When rhombohedral KLuS2 (space group R-3m) is calculated with HSE06 hybrid DFT, the theoretical least direct gap is 4.22 eV.

When trigonal NaLiIBr (space group P3m1) is calculated with HSE06 hybrid DFT, the theoretical least direct gap is 5.03 eV, the density is 2.86 g/cm³ and the energy above competing phases is 39 meV/atom.

We ran HSE06 hybrid DFT on orthorhombic Sr2PdO3 (space group Immm) and found that its theoretical least direct gap is 2.29 eV.

We ran r2SCAN+rVV10 on monoclinic LaAu3O6 (space group C2/m) and found that its theoretical least direct gap is 1.52 eV.

We ran HSE06 hybrid DFT on K3AsSe4 (space group R3c) and found that its theoretical least direct gap is 2.07 eV.

When monoclinic Hg2BeF6 (space group C2/c) is calculated with HSE06 hybrid DFT, the theoretical least direct gap is 3.72 eV.

We ran HSE06 hybrid DFT on cubic Rb9I7 (space group Fm-3m) and found that its theoretical least direct gap is 1.17 eV.

We ran HSE06 hybrid DFT on spinel CdGa2O4 and found that its theoretical least direct gap is 3.50 eV. Measurements on it find a band gap of 3.5 eV (powder, diffuse reflectance).

We ran HSE06 hybrid DFT on rhombohedral SnF3 (space group R-3) and found that its theoretical least direct gap is 4.71 eV.

When tetragonal Tl2Cu3AlSe4 (space group P42/mcm) is calculated with HSE06 hybrid DFT, the theoretical least direct gap is 1.47 eV.

We ran HSE06+D3 on TlOBr (space group Pmmn) and found that its theoretical least direct gap is 1.91 eV, its density is 7.52 g/cm³ and its energy above competing phases is 15 meV/atom.

We ran HSE06 hybrid DFT on monoclinic LaPoI (space group P21/c) and found that its theoretical least direct gap is 2.27 eV.